First-principles data

## CoLa (R-3m)
r2SCAN results
V/N: 25.7 A^3/atom

## Pd3TaTi4 (P4/mmm)
PET-MAD-S 1.6 (machine-learned potential) results
V/N: 16.0 A^3/atom

## L12 Ni3Pt (Pm-3m), +0.5% biaxial strain in the (001) plane
PET-OMat-S (machine-learned potential) results
V/N: 12.2 A^3/atom

## CoFe2Pd3 (P2/m)
HSE12s results
V/N: 14.8 A^3/atom

## AuBa2P (Fm-3m), -1.5% biaxial strain in the (111) plane
MACE-MPA-0 (machine-learned potential) results
V/N: 30.9 A^3/atom

## AlMoV4 (P4/mmm), at 4 GPa
r2SCAN results
V/N: 13.6 A^3/atom

## Cu2HfS4Zn (I-42m), +0.8% biaxial strain in the (001) plane
PBEsol results
V/N: 19.3 A^3/atom

## NbO4Sr2 (I4/mmm), at 5 GPa
AM05 results
V/N: 14.2 A^3/atom

## Ga4In2P3Sb3 (P3m1)
rVV10 results
V/N: 27.6 A^3/atom

## CHfN3Zr3 (Pm-3m)
r2SCAN results
V/N: 12.2 A^3/atom

## Ca4Cd (P-1)
r2SCAN+D3(BJ) results
V/N: 36.1 A^3/atom

## 4H-elemental silver
r2SCAN results
V/N: 17.3 A^3/atom
expt.: volume = 18.04 Å³/atom (diffraction)

## Sr5Bi2O2 (P4/mmm)
PBEsol results
V/N: 28.1 A^3/atom

## As3ScSe6 (R3m)
r2SCAN+D3(BJ) results
V/N: 23.1 A^3/atom

## F6IRb (R-3)
r2SCAN results
V/N: 16.9 A^3/atom

## CGeSiSn (P3m1), at 10 GPa
MS-B86bl results
V/N: 17.1 A^3/atom

## FeGa2Si (P63/mmc), -1.2% biaxial strain in the (0001) plane
WC results
V/N: 13.4 A^3/atom

## La2Sc4InGa5 (I4/mmm)
PET-OMat-S (machine-learned potential) results
V/N: 22.0 A^3/atom

## cobalt monoboride (CoB) (Pnma)
MACE-MPA-0 (machine-learned potential) results
V/N: 7.8 A^3/atom
expt.: volume = 7.86 Å³/atom (diffraction)

## CoCs2NiPdS4 (C2/m)
r2SCAN results
V/N: 25.4 A^3/atom

## magnesium carbodiimide (MgCN2) (R-3m), -3% uniaxial strain along [11-20]
PBEsol results
V/N: 10.6 A^3/atom

## 3C-carborundum, +0.5% biaxial strain in the (111) plane
MACE-MPA-0 (machine-learned potential) results
V/N: 10.6 A^3/atom
expt.: unstrained SiC (F-43m): volume = 10.35 Å³/atom (diffraction)

## AgAuO2Sn (C2/c)
PBEsol results
V/N: 16.3 A^3/atom

## Al3GaInP5 (R3m)
LDA results
V/N: 20.9 A^3/atom

## AgBr2Rb (R-3m)
LDA results
V/N: 27.7 A^3/atom

## CaGa3LiRu (R3m)
PET-OMat-S (machine-learned potential) results
V/N: 18.0 A^3/atom

## NaO3 (P21), at 10 GPa
HSE06 results
remark: doubtful: the cells may differ in a second way, such as a distortion that only some of them made, so their differences needn't come from the stated change
V/N: 10.0 A^3/atom
expt.: NaO3 (Imm2) at ambient pressure: volume = 13.33 Å³/atom (diffraction)

## BiBrIPTe2 (Pm)
LDA results
V/N: 31.0 A^3/atom

## B6Nb2W (R-3m)
HSE06 results
V/N: 9.0 A^3/atom

## D019 Fe3Sn (P63/mmc), +1% uniaxial strain along [1-100]
HSE12 results
V/N: 15.1 A^3/atom
expt.: unstrained Fe3Sn (P63/mmc): volume = 13.98 Å³/atom (diffraction)

## rutile titania
PBEsol results
V/N: 10.3 A^3/atom
expt.: volume = 10.41 Å³/atom (diffraction)

## AgAs3Cu2Sr3 (R32)
r2SCAN results
V/N: 23.4 A^3/atom